Calculated properties

Y10ZnIn (space group I4/mmm) by r2SCAN meta-GGA -> calculated band gap 0.00 eV
AgTlSiSe4 (space group I-4) by r2SCAN meta-GGA -> calculated band gap 0.87 eV
Sn2GeSi9 (space group P3m1), +2.4% uniaxial strain along [0001] by r2SCAN-L -> calculated band gap 0.00 eV
tetragonal MgAu2SiTe4 (space group No. 82) by r2SCAN meta-GGA -> calculated band gap 0.47 eV
MgCd2ZnO4 (space group Amm2) by HSE06 hybrid DFT -> calculated band gap 1.91 eV
hexagonal Rh3BaB2 (space group No. 191) by r2SCAN meta-GGA -> calculated band gap 0.00 eV
L21 SnCuRh2 by r2SCAN meta-GGA -> calculated band gap 0.00 eV
anatase titania, +0.8% uniaxial strain along [001] by DFT-LDA -> calculated band gap 2.05 eV; vs lab value: unstrained TiO2 (anatase, I41/amd): band gap 3.2 eV (bulk value)
Sr2LaAl9 (space group R-3m) by DFT (PBEsol) -> calculated band gap 0.00 eV
monoclinic Ir2SiGe3 (space group No. 6) by r2SCAN meta-GGA -> calculated band gap 0.00 eV
Ba4PI2Br3 (space group Cm) by DFT-LDA -> calculated band gap 1.53 eV
monoclinic Ga2Ag2S3Te (space group No. 5), +3% biaxial strain in the (001) plane, other dimensions held by HSE06 hybrid DFT -> calculated band gap 1.71 eV
triclinic MoCrTa4Ti4 (space group No. 2) by HSE12s -> calculated band gap 0.00 eV
rhombohedral CdCaO2 (space group No. 166) by PBE0 -> calculated band gap 3.99 eV; vs lab value: Cd0.5Ca0.5O (alloy, Fm-3m): optical gap 2.83 eV
monoclinic W3Nb2Ta (space group No. 10) by HSE06 hybrid DFT -> calculated band gap 0.00 eV
tetragonal AlNi2Ta (space group No. 123) by r2SCAN meta-GGA -> calculated band gap 0.00 eV; vs lab value: AlNi2Ta (Heusler, Fm-3m): band gap 0 eV (a metal, no gap)